compound & symmetry & case & method & remark & result & measured \\
\hline
CsKSeS & P3m1 & - & HSE06 & - & unit cell dimension a 5.285 angstrom; cell parameter along the c axis 6.389 angstrom; theoretical density 3.042 g/cm3; avg. NN distance r_NN 2.850 angstrom & - \\
Zr3Te2Se & R32 & - & HISS & - & volume 22.4 Å³/atom & - \\
CoPt2Pd2 & I4mm & lattice fixed to that of CoPt2Ni2 & SevenNet-l3i5 (machine-learned potential) & without LO-TO splitting & top zone-centre optical mode 324 cm⁻¹ & - \\
WC-type NbN & P-6m2 & +4.5% shear strain between [11-20] and [1-100] & r²SCAN & doubtful & e-ph coupling constant 0.072; electron mean free path (EMFP) at room temperature 35.39 nm & unstrained NbN (phase not stated): electron–phonon coupling constant = 0.95 (femtosecond pump-probe reflectivity) \\
Ni5AuSn6 & R-3 & - & PET-OMat-S (machine-learned potential) & - & lowest ω_opt(Γ) (< 0 if imaginary) 67.83 cm⁻¹ & - \\
Ga2PN & P4/mmm & under biaxial strain of -1.2% in the (001) plane & r²SCAN & - & calculated energy band gap 0.00 eV & - \\
CoSc2 & I4/mcm & - & HSE06 & - & volume 18.5 Å³/atom & volume = 19.04 Å³/atom (diffraction) \\
InGaPAs & Pmc21 & - & GGA-PBEsol & - & lowest ω_opt(Γ) (< 0 if imaginary) 49.74 cm⁻¹; average lattice thermal conductivity at room temperature 22.33 W m⁻¹ K⁻¹; Tr(κ_L)/3 at room temperature with zero isotopic mass variance 22.50 W m⁻¹ K⁻¹ & - \\
RbAuS2 & Pmmm & on the lattice of KAuS2 & HSE06 & - & calculated min. direct gap 1.926 eV & - \\
KAlS2 & Ama2 & - & AFQMC & - & cohesive energy 4.098 eV atom⁻¹ & - \\
Zn2Cu3Ge & R-3m & - & HSE06 & - & average DOS within approximately ±0.2 eV of the Fermi level 0.244 states/eV per atom & - \\
GaAl2NAs2 & Imm2 & - & PET-OMAD-S (machine-learned potential) & - & Hill shear modulus 49.07 GPa; E_Hill 123.8 GPa; Poisson's ratio (Hill) 0.261; v_L (polycrystal) 5.878 km/s; transverse sound velocity v_t of the polycrystalline aggregate 3.341 km/s; Θ_D (elastic) 421.1 K & - \\
SrCaPb2TeSeS2 & Pm & - & r²SCAN & - & m_h* (harmonic average over directions) 0.406 m0; highest Γ-point phonon frequency of the simulation cell 214.4 cm⁻¹; ΔH_mix relative to SrCaPb2TeS3 (Pm) and SrCaPb2TeSe3 (Pm) -9.064 meV per atom & - \\
NiAs-type scandium monotelluride & P63/mmc & +1% [1-100] uniaxial strain & r²SCAN & - & volume 25.8 Å³/atom & - \\
ZnCd5Se2Te4 & P3m1 & - & r²SCAN & without LO-TO splitting & top zone-centre optical mode 190 cm⁻¹ & - \\
KTlSeS & Ima2 & +1.5% [010] uniaxial strain & HSE06 & - & calculated energy band gap 2.12 eV & - \\